First-principles data

cubic rubidium hexafluoronickelate(IV) in Fm-3m, +2% (001) biaxial strain by DFT (PBEsol) → density 3.774 g/cm³, mean distance to the nearest neighbour 2.058 Å, shortest distance from F to its first shell of neighbours 1.789 Å, longest distance from F to its first shell of neighbours 1.791 Å, strain normal to the (001) plane -1.749 %
gallium monoselenide, ultrathin sheet, uniaxial ε = +1.5% along the shortest lattice translation by DFT-LDA → lowest optical phonon at the zone centre (negative if imaginary) 50.41 cm⁻¹
trigonal Mo7CrN8 in P3m1, (0001) plane strained biaxially by +3.6%, remaining dimensions unchanged by DFT (PBEsol) (remark: doubtful: the average over energy may be far from the value at the Fermi level itself, and can even change the other way) → density of states within about 0.4 eV of the Fermi level 0.443 states/eV per atom
monoclinic W7Nb in C2/m by PET-OMat-S (machine-learned potential) → formation energy -0.03 eV/atom
tetragonal CoZn3Fe8O16 in P-4m2 by PBE+U → largest spin moment on one atom 4.310 μB
tetragonal Mg2PbBiBr3 in P4/mmm by DFT (PBE) → lowest optical phonon at the zone centre (negative if imaginary) -103.2 cm⁻¹
tetragonal Sr2PbHf3O9 in P4/mmm, shear strain of +1.2% between the [100] and [001] directions by DFT (PBE) → mean distance to the nearest neighbour 2.236 Å, shortest distance from Hf to its first shell of neighbours 2.065 Å, longest distance from Hf to its first shell of neighbours 2.082 Å
PbSnS3 in R3m by rev-vdW-DF2 → lattice constant a 3.828 Å, lattice constant c 28.98 Å, density 5.719 g/cm³, mean distance to the nearest neighbour 2.656 Å, shortest distance from Sn to its first shell of neighbours 2.622 Å, longest distance from Sn to its first shell of neighbours 2.671 Å; vs measured: PbSnS3 (orthorhombic, Pnma): density 6.01 g/cm³ (calculated from X-ray cell)
cubic trisodium bismuthide by DFT (PBE) → formation energy -0.37 eV/atom; vs measured: Na3Bi (P63/mmc): formation enthalpy -180 kJ/mol (powder, experimental enthalpy quoted from thermochemical tables)
hexagonal Ti3CrMo2N6 in P-6, -0.75% (0001) biaxial strain by DFT (PBEsol) → density of states within about 0.4 eV of the Fermi level 0.300 states/eV per atom, spin polarisation near the Fermi level 15.44 %, largest spin moment on one atom 0.373 μB, energy relative to the unstrained cell 2.359 meV/atom, mean in-plane stress, positive in tension -4.822 GPa
tetragonal ScYN2 in P4/mmm by DFT-LDA → formation energy -2.20 eV/atom
monoclinic In2GaYN4 in Pm, at 6 GPa by GLLB-SC → mean electron effective mass 0.17 m_e
rhombohedral VSTe in R3m, at 2 GPa by DFT-LDA → density of states within about 0.2 eV of the Fermi level 1.165 states/eV per atom, mean Fermi velocity 1.572 10⁵ m/s, spin polarisation near the Fermi level -5.52 %, largest spin moment on one atom 0.123 μB
HfZrO4 in I-4m2, +4.5% shear strain between [110] and [001] by DFT (r2SCAN) → static dielectric constant 13.9; vs measured: Hf0.5Zr0.5O2 (alloy, mixed orthorhombic/tetragonal): static permittivity 36 (298 K, 10 nm ALD film, oxygen-rich (10 s ozone dose), 1 kHz, zero bias, small-signal capacitance)
RuCoNiSi6 in P3m1, at 3 GPa by DFT (PBEsol) → volume 13.2 Å³/atom
rhombohedral ordered GaP0.2As0.8 in R3m, +1.5% (0001) biaxial strain by DFT (r2SCAN) → hole mass (harmonic mean over directions) 0.142 m_e, energy relative to the unstrained cell 5.141 meV/atom, mean in-plane stress, positive in tension 2.506 GPa
AgAlSeS in I212121 by MACE-MPA-0 (machine-learned potential) (remark: without LO-TO splitting) → highest zone-center phonon frequency 399 cm-1
monoclinic manganese thiophosphate in C2/m, +1.6% (001) biaxial strain by DFT (PBE) → largest spin moment on one atom 4.111 μB; vs measured: unstrained MnPS3 (C2/m): ordered moment 4.43 μB (for Mn, by neutron diffraction)
Lu4AlNbO10 in Cc, +1.5% biaxial strain in the (001) plane by DFT (PBE) → volume 14.7 Å³/atom
trigonal MgZn2O3 in P-3m1, (0001) plane strained biaxially by +4.5%, remaining dimensions unchanged by GW (G0W0@PBE) → calculated smallest direct gap 2.771 eV; vs measured: MgZn2O3 (alloy, P63mc): band gap 3.99 eV (film, optical transmission)
orthorhombic Ag4AlVO6 in F222 by DFT (PBE) → formation energy -1.17 eV/atom
orthorhombic nickel diarsenide in Pnnm, with the lattice vectors of CuAs2 by DFT (PBE) → density of states within about 0.2 eV of the Fermi level 0.488 states/eV per atom
trigonal Ge3C2S2 in P3, (0001) plane strained biaxially by +3%, remaining dimensions unchanged by DFT-LDA → density of states within about 0.4 eV of the Fermi level 0.175 states/eV per atom
WC-type molybdenum mononitride, (0001) plane strained biaxially by +3%, remaining dimensions unchanged by DFT (PBE) → lowest optical phonon at the zone centre (negative if imaginary) 397.1 cm⁻¹